Simulation summary

crystal  symmetry  system  method  remark  result  measured
B2 RuAl  -  biaxial ε_∥ = +0.8%, (110) plane  MACE-MPA-0 (machine-learned potential)  -  volume 14 Å³ per atom  unstrained RuAl (Pm-3m): volume 13.39 Å³/atom (diffraction)
C10H8Cl2AuI2N2  P-1, #2  -  r2SCAN+D3(BJ)  -  density 3.266 g/cm³; mean distance to the nearest neighbour 1.365 Å; lattice constant a 4.074 Å; lattice constant b 8.431 Å; lattice constant c 10.23 Å; mean distance from the Au site to its 2 nearest neighbours 2.090 Å  -
Ni5GaSe2  I4/mmm, #139  biaxial ε_∥ = -2%, (001) plane  r2SCAN+rVV10  -  strain normal to the (001) plane 2.046 %  -
Pd2Se3  R-3, #148  lattice fixed to that of Pd2Te3  PBEsol  -  density of states within about 0.2 eV of the Fermi level 0.521 states/eV per atom  -
LiZn2AlSe4  I-4, #82  -  LDA  -  hole mass (harmonic mean over directions) 0.403 m_e  -
BaAg2SiS3Se  P2_1, #4  -  HISS  -  calculated band gap 2.4 eV  -
corundum-type In2S3  -  -  LDA  doubtful: the gap is so narrow that the bands may be inverted  mean electron effective mass 0.05 electron masses  -
Mg3Cu2Hg2P4  P-3m1, #164  -  r2SCAN  -  density 6.188 g/cm³; mean distance to the nearest neighbour 2.542 Å; lattice constant a 3.991 Å; lattice constant c 14.11 Å; mean distance from the Hg site to its 7 nearest neighbours 2.893 Å  -
Ga5BP4Sb2  P3m1, #156  -  HSE06  doubtful: it includes the strain energy of another functional's geometry  formation energy -0.1 eV per atom  -
La2Cu2O5  Pbam, #55  biaxial ε_∥ = +1.6%, (100) plane  HSE06  -  volume 13 Å³ per atom  unstrained La2Cu2O5 (Pbam): volume 12.44 Å³/atom (10 K, diffraction)
C14H12F12I2N2  P-1, #2  under an applied pressure of 4 GPa  HSE06+D3(BJ)  -  calculated smallest direct gap 5.123 eV  -
Ti2CrIr2NiAl2  P-4m2, #115  lattice fixed to that of Ti2CrIr2NiGa2  PBEsol+DMFT  -  largest lasting moment of a d shell in the paramagnet 1.522 μB; largest instantaneous moment of a d shell 2.413 μB; mass enhancement of the quasiparticles 2.215  -
MgNiO2  Pmmm  -  rigid-ion Morse (force field)  -  bulk modulus 180 GPa  -
AlCo2Cu4  P1, #1  -  PBEsol+DMFT  -  largest lasting moment of a d shell in the paramagnet 0.727 μB; largest instantaneous moment of a d shell 1.529 μB; mass enhancement of the quasiparticles 2.068  -
Sn2S3Se  C2/m  -  DD-RSH-CAM  -  calculated band gap 2.0 eV  -
RbLaS2  R-3m  -  PBEsol+D3  -  elastic constant C13 23.72 GPa; elastic constant C33 64.68 GPa; elastic constant C44 22.38 GPa; Poisson's ratio (Hill average) 0.257; longitudinal speed of sound in a polycrystal 4.202 km/s; transverse speed of sound in a polycrystal 2.402 km/s  -
HgGeSe  C2/m, #12  -  PBEsol  -  formation energy -0.1 eV per atom  -
ZrO2  P42/nmc  +1.5% shear strain between [001] and [110]  HSEsol  -  calculated band gap 5.7 eV  unstrained ZrO2 (tetragonal, P42/nmc): band gap 5.8 eV
HfNb3In2  P1, #1  -  SevenNet-l3i5 (machine-learned potential)  -  volume 20 Å³ per atom  -
Ti6CSe2  C2/m, #12  -  PBEsol+DMFT  -  largest lasting moment of a d shell in the paramagnet 0.189 μB; largest instantaneous moment of a d shell 1.665 μB; mass enhancement of the quasiparticles 1.198  -
Hf3Zr2CrN6  P2/m, #10  +1% uniaxial strain parallel to [100]  PBEsol  -  density of states within about 0.4 eV of the Fermi level 0.480 states/eV per atom; largest spin moment on one atom 0.001 μB; energy relative to the unstrained cell 1.270 meV/atom; uniaxial stress, positive in tension 5.042 GPa  -
Sc3IrRhPb  P4mm, #99  -  PBEsol  -  volume 19 Å³ per atom  -
AlB3N2P2  Pmm2, #25  -  HSE06  -  calculated band gap 0.0 eV  -
K2Ca2SbBi  P4mm, #99  -  PBEsol  -  static dielectric constant 14  -